Simulation summary

## ordered Zr$_{0.5}$Ti$_{0.5}$Cl$_{4}$ (space group No. 3)
GLLB-SC results
remark: doubtful
hole eff. mass (directional harmonic avg.): 1.925 m0

## ordered Sc$_{2}$Se$_{0.5}$Te$_{2.5}$ (space group No. 8)
vdW-DF-C09 results
hole eff. mass (directional harmonic avg.): 0.462 m0

## GeSi$_{2}$O$_{6}$ (space group No. 5), [001] axis strained uniaxially by +2.4%
DFT (PBEsol) results
calculated direct band gap: 4.822 eV

## VPtTe$_{4}$ (space group No. 10), under biaxial strain of +3% in the (100) plane
PBE+D3(BJ) results
lattice constant a: 5.428 angstrom
b lattice parameter: 3.949 angstrom
c-axis lattice parameter: 7.042 angstrom
density: 8.321 g/cm3
average nearest-neighbor distance: 2.712 angstrom
d$_{min}$(Te–first shell): 2.691 angstrom

## tantalum diselenide (TaSe$_{2}$) (space group No. 194)
PBE+D3(BJ) results
volume per atom: 21.5 Å3/atom
experiment: volume 21.58 Å³/atom (diffraction)

## ordered AlSe$_{0.5}$S$_{0.5}$ (space group No. 156), +4.5% biaxial strain parallel to (0001), zero out-of-plane strain
HSE06@PBE results
calculated electronic band gap: 1.86 eV

## RuCoNi (space group No. 156)
DFT (PBEsol) results
ΔH$_{f}$: 0.16 eV per atom

## La$_{2}$Se$_{2}$HI (space group No. 25), +2% biaxial strain parallel to (100), zero out-of-plane strain
DFT (PBEsol) results
average nearest-neighbor distance: 2.696 angstrom
d$_{min}$(La–first shell): 2.263 angstrom
longest center-to-vertex distance in the La coordination polyhedron: 2.403 angstrom